Simulation summary

defect chalcopyrite In2ZnTe4; HSE06; computed lowest direct bandgap 1.640 eV [measured: smallest direct gap = 1.87 eV (reflectivity)]
rock salt LiF, biaxial ε_∥ = -0.5%, (001) plane; HSE06@PBE; computed lowest direct bandgap 11.08 eV [measured: unstrained LiF (Fm-3m): band gap = 14.2 eV]